{"formula": "trigonal Be₄CdTe₅", "sg": "P3m1", "xc": "r2SCAN", "volume [Å³/atom]": 25.0}
{"formula": "trigonal PdPtFeTe₆", "sg": "P312", "xc": "MACE-MPA-0 (machine-learned potential)", "volume [Å³/atom]": 25.7}
{"formula": "tetragonal Ti₈Ge", "sg": "I4/mmm", "case": "uniaxially strained by -1% along [110]", "xc": "r2SCAN", "volume [Å³/atom]": 16.7}
{"formula": "tetragonal Ru₂Cu₇Al₃", "sg": "I4̄m2", "case": "under biaxial strain of +2% in the (001) plane", "xc": "r2SCAN", "volume [Å³/atom]": 12.5}
{"formula": "trigonal VPt₃Se₅Te₃", "sg": "P3m1", "xc": "r²SCAN+rVV10", "volume [Å³/atom]": 22.4}
{"formula": "orthorhombic CaSn₂Se₃", "sg": "Immm", "xc": "PET-OMat-S (machine-learned potential)", "volume [Å³/atom]": 27.7}
{"formula": "rhombohedral S", "sg": "R3̄", "case": "external pressure of 1.5 GPa", "xc": "LDA", "volume [Å³/atom]": 18.8, "experimental value": "S (R-3) at ambient pressure: volume = 24.10 Å³/atom (diffraction)"}
{"formula": "orthorhombic Cr₅Ni", "sg": "Cmmm", "xc": "MEAM (force field)", "volume [Å³/atom]": 11.7}
{"formula": "orthorhombic C₂H₃P", "sg": "Cmc2₁", "case": "external pressure of 3 GPa", "xc": "r²SCAN+rVV10", "volume [Å³/atom]": 10.5}
{"formula": "L12 TiIr3", "sg": "Pm-3m", "case": "at 2 GPa", "xc": "HISS", "volume [Å³/atom]": 13.9, "experimental value": "TiIr3 (Pm-3m) at ambient pressure: volume = 14.21 Å³/atom (diffraction)"}
{"formula": "orthorhombic VAsSiO", "sg": "Pmma", "xc": "SOGGA11", "volume [Å³/atom]": 14.1}
{"formula": "tetragonal Sc₂NiGa", "sg": "P4/mmm", "xc": "MS-B86bl", "volume [Å³/atom]": 17.5}
{"formula": "CoCuAs", "sg": "F-43m", "xc": "WC", "volume [Å³/atom]": 13.7}
{"formula": "L12 Ni₃Sn", "sg": "Pm3̄m", "xc": "r2SCAN", "volume [Å³/atom]": 12.6, "experimental value": "volume = 13.03 Å³/atom (diffraction)"}
{"formula": "monoclinic SrMg₃PbN₄", "sg": "Cm", "case": "uniaxially strained by -3% along [001]", "xc": "r2SCAN", "volume [Å³/atom]": 14.4}
{"formula": "NiCu4", "sg": "I4/mmm", "xc": "PET-OMat-S (machine-learned potential)", "volume [Å³/atom]": 11.5}
{"formula": "tetragonal Ca₃Ag₂Ga", "sg": "P4/mmm", "case": "under biaxial strain of -2% in the (100) plane", "xc": "HSE06", "volume [Å³/atom]": 25.3}
{"formula": "trigonal In₅BP₃Sb₃", "sg": "P3m1", "xc": "r2SCAN", "volume [Å³/atom]": 27.5}
{"formula": "orthorhombic GaBN₂", "sg": "Aem2", "xc": "rev-vdW-DF2", "volume [Å³/atom]": 10.9}
{"formula": "beta-PbO₂", "sg": "P4₂/mnm", "case": "under biaxial strain of +0.5% in the (110) plane", "xc": "r2SCAN", "volume [Å³/atom]": 14.3, "experimental value": "unstrained PbO2 (P42/mnm): volume = 13.88 Å³/atom (diffraction)"}
{"formula": "cubic Ti₃Mg", "sg": "Pm3̄m", "xc": "r2SCAN", "volume [Å³/atom]": 18.0}
{"formula": "tetragonal ordered Sn₀.₂₅Ge₀.₇₅Se", "sg": "I4/mmm", "xc": "r2SCAN", "volume [Å³/atom]": 23.5}
{"formula": "hexagonal Lu₃Sb₂Te", "sg": "P6₃/mmc", "xc": "PBEsol", "volume [Å³/atom]": 27.0}
{"formula": "tetragonal YZnPb₂", "sg": "P4/nmm", "xc": "r2SCAN", "volume [Å³/atom]": 24.9}
{"formula": "orthorhombic C₅H₅Br₂N", "sg": "Pca2₁", "case": "external pressure of 3 GPa", "xc": "PET-MAD-S 1.6+D3(BJ) (machine-learned potential)", "remark": "doubtful: it relaxed to a cell whose proportions differ from the given one's by over 8%", "volume [Å³/atom]": 11.2, "experimental value": "C5H5Br2N (Pca21) at ambient pressure: volume = 13.59 Å³/atom (293 K, diffraction)"}
{"formula": "trigonal ScNb₃C₂P₂", "sg": "P3m1", "case": "uniaxially strained by -0.5% along [11̄00]", "xc": "PBEsol", "volume [Å³/atom]": 13.6}
{"formula": "orthorhombic ordered Mg₀.₂Cd₀.₈S₀.₈Se₀.₂", "sg": "Imm2", "xc": "PBEsol", "volume [Å³/atom]": 25.0}
{"formula": "orthorhombic ordered W₀.₇₅Mo₀.₂₅S₂", "sg": "Imm2", "xc": "LDA", "volume [Å³/atom]": 17.0}
{"formula": "2H-TaS₂", "xc": "optB88-vdW", "volume [Å³/atom]": 19.6, "experimental value": "volume = 19.18 Å³/atom (diffraction)"}
{"formula": "tetragonal CoPt", "sg": "P4/nmm", "xc": "LDA", "volume [Å³/atom]": 12.6, "experimental value": "CoPt (P4/mmm): volume = 13.34 Å³/atom (diffraction)"}
{"formula": "rhombohedral ordered Sc₂Cd₀.₅Zn₀.₅Cu", "sg": "R3̄m", "case": "under biaxial strain of -1.5% in the (0001) plane", "xc": "PBEsol", "volume [Å³/atom]": 17.7}
{"formula": "tetragonal CeRu₂Sb₂", "sg": "I4/mmm", "xc": "LDA", "volume [Å³/atom]": 20.5}